At the PBEsol+D3 level, C$_{10}$H$_{6}$Al$_{2}$F$_{4}$N$_{4}$ [C2/m] (lattice fixed to that of C$_{10}$H$_{6}$Ga$_{2}$F$_{4}$N$_{4}$) shows a calculated minimum direct band gap of 3.860 eV. According to DFT-PBEsol, Mn$_{2}$SeTe [Pmmn] (remark: not the ground state) has an average volume per atom of 19.9 Å³ per atom. According to DFT-PBEsol, calcium orthostannate [Pbam] has an average volume per atom of 12.9 Å³ per atom. Measurements on Ca2SnO4 (Pbam) find a volume of 13.02 Å³/atom (diffraction). According to PET-OMat-S (machine-learned potential), chalcopyrite CuGaTe2 [I-42d] (+0.5% uniaxial strain along [110]) has an energy relative to the unstrained structure of 0.154 meV atom⁻¹ and a uniaxial stress (+ tensile, − compressive) of 0.338 GPa. According to rMS-RPBEl, LaPtGe$_{2}$ [Cmcm] (uniaxially strained by +3.6% along [010]) has a density of states within about 0.2 eV of the Fermi energy of 0.359 states/eV per atom. At the DFT (LDA) level, Ta$_{2}$Nb$_{3}$ [I4/mmm] shows a formation energy per atom of 0.00 eV atom⁻¹. At the r2SCAN+D3(BJ) level, copper(II) metaarsenite [P4$_{2}$/mbc] (+0.75% (110) biaxial strain) (remark: doubtful) shows a directional harmonic mean hole mass ⟨1/m$_{h}$*⟩⁻¹ of 2.681 mₑ. At the DFT (r2SCAN) level, CoCu [P$\bar{3}$m1] shows a formation energy per atom of 0.21 eV atom⁻¹. At the DFT (r2SCAN) level, NaRuFeP2 [C2] shows a density of 5.551 g cm⁻³, a mean nearest-neighbor separation of 2.368 Å, a unit-cell parameter a of 5.531 Å, a b lattice parameter of 16.55 Å, a c-axis length of 5.488 Å and a cell angle beta (conventional cell) of 120.2 degrees. At the DFT (r2SCAN) level, FeCo$_{3}$Pt$_{4}$Ni$_{6}$ [Pm] shows a magnetic moment per atom of 1.04 Bohr magnetons per atom. According to DFT (r2SCAN), V$_{3}$CrC$_{4}$ [P4/mmm] has a C$_{33}$ of 655.4 GPa, a C$_{44}$ of 194.0 GPa, a Voigt-Reuss-Hill Poisson ratio ν$_{VRH}$ of 0.230, a longitudinal wave velocity of the polycrystalline aggregate of 10.10 km s⁻¹, an isotropic aggregate V$_{S}$ of 5.980 km s⁻¹ and a Debye temperature from elastic wave velocities of 956.9 K. According to HISS, IrCo$_{4}$Ag [P3m1] has a density of states within about 0.2 eV of the Fermi energy of 0.256 states/eV per atom, a degree of spin polarisation around E$_{F}$ of -1.10 % and a maximum site-projected spin moment of 2.336 μ_B.